Simulation summary

At the M06-HF level, Li2YAlSeS3 (Pm) (on the lattice of Li2YScSeS3) shows a computed direct gap Eg,dir of 7.125 eV.
According to r2SCAN+rVV10, r-boron nitride has a lowest optical-branch frequency at the BZ center (negative for an imaginary mode) of 761.8 cm^-1.
At the r2SCAN+D3(BJ) level, InAlS3 (C2/m) shows a unit-cell edge length a of 12.74 Å, a length of lattice vector b of 3.684 Å, a cell length c of 9.877 Å, a density of 3.418 g/cm3, an average nearest-neighbor distance ⟨dNN⟩ of 2.309 Å and a conventional unit cell angle β of 94.03 degrees.
At the hybrid DFT (HSE06) level, Mn3SnAs (P-4m2) shows a V/N of 23 Å3/atom.
At the DFT (PBEsol) level, Rh4NiPtAl6 (I4/mmm) shows a density of states N(E) averaged over approximately EF ± 0.4 eV of 0.415 states/eV per atom.
Experimentally, K2Te (Fm-3m) has a volume of 45.15 Å³/atom (diffraction). According to DFT-LDA, potassium telluride (P4/nmm) has a V/N of 37 Å3/atom.
According to MS2, Ga4N3Sb (Pm) has a density of states N(E) averaged over approximately EF ± 0.2 eV of 0.186 states/eV per atom.
According to DFT (r2SCAN), MgTiN2 (Pnma) has a lowest optical-branch frequency at the BZ center (negative for an imaginary mode) of 120.9 cm^-1, a directionally averaged lattice thermal conductivity κL at room temperature of 24.46 W/(m K) and a Tr(κL)/3 at room temperature with zero isotopic mass variance of 24.93 W/(m K).
According to DFT (PBEsol), Mo2Co (I4/mcm) (remark: without LO-TO splitting) has a maximum zone-center phonon frequency (no LO-TO splitting) of 336 cm^-1.
According to SevenNet-0 (machine-learned potential), InAl2As2Bi (P3m1) (on the lattice of InAl2As2Sb) has a lowest optical-branch frequency at the BZ center (negative for an imaginary mode) of 35.53 cm^-1.
At the HSE06+BSE level, SrCa3O4 (Pm-3m) (+1% biaxial strain in the (001) plane) shows a real part of the complex refractive index at 589 nm with excitonic effects of 2.018.
At the DFT (r2SCAN) level, Mg2MnHgTe4 (P3m1) (constrained to the Mg2CdHgTe4 lattice) (remark: without LO-TO splitting) shows a maximum zone-center phonon frequency (no LO-TO splitting) of 262 cm^-1.
According to hybrid DFT (HSE06), ScMoSnN (P-3m1) has a lowest optical-branch frequency at the BZ center (negative for an imaginary mode) of 70.69 cm^-1.
At the DFT (PBEsol) level, Cd6MgSe3Te4 (R3m) (remark: without LO-TO splitting) shows a maximum zone-center phonon frequency (no LO-TO splitting) of 300 cm^-1.
At the MS0 level, ordered Zn0.25Cd0.5Hg0.25S0.75Se0.25 (Pm) shows a hole eff. mass (directional harmonic avg.) of 0.254 m_e and an energy relative to the composition-weighted average of Cd3HgS3Se and Zn3HgS3Se in their Amm2 forms of 16.96 meV per atom.
At the optB88-vdW level, WMo2S4Te2 (Cm) (remark: doubtful: it includes the strain energy of another functional's geometry) shows a ΔHf of -0.8 eV/atom.
At the TASK level, BeAu2SiTe4 (I-4) shows a hole eff. mass (directional harmonic avg.) of 0.197 m_e.
At the DFT (r2SCAN) level, Be4MgSe4Te (Imm2) shows a V/N of 20 Å3/atom.
According to hybrid DFT (HSE06), ordered NaInS1.5Se0.5 (C2) (constrained to the Ag2In2S3Se lattice) (remark: without LO-TO splitting) has a maximum zone-center phonon frequency (no LO-TO splitting) of 353 cm^-1.
According to DFT (r2SCAN), LaYP2 (P4/mmm) has a B0 of 81 GPa.
At the SevenNet-0 (machine-learned potential) level, LuInO2F2 (Pc) shows a Debye temperature from elastic wave velocities of 349.6 K.
According to DFT (r2SCAN), RbAgPtF6 (P312) (remark: without LO-TO splitting) has a maximum zone-center phonon frequency (no LO-TO splitting) of 579 cm^-1.
According to PET-OMat-S (machine-learned potential), Ca3Fe2CuO6 (C2/m) has a B0 of 96 GPa.
At the rVV10 level, Ti3TeO5 (P31m) shows a hole eff. mass (directional harmonic avg.) of 2.044 m_e, a VRH shear modulus G of 21.76 GPa, a Young's modulus E in the Hill approximation of 55.83 GPa, an elastic constant C11 of 196.7 GPa and an elastic constant C12 of 57.43 GPa.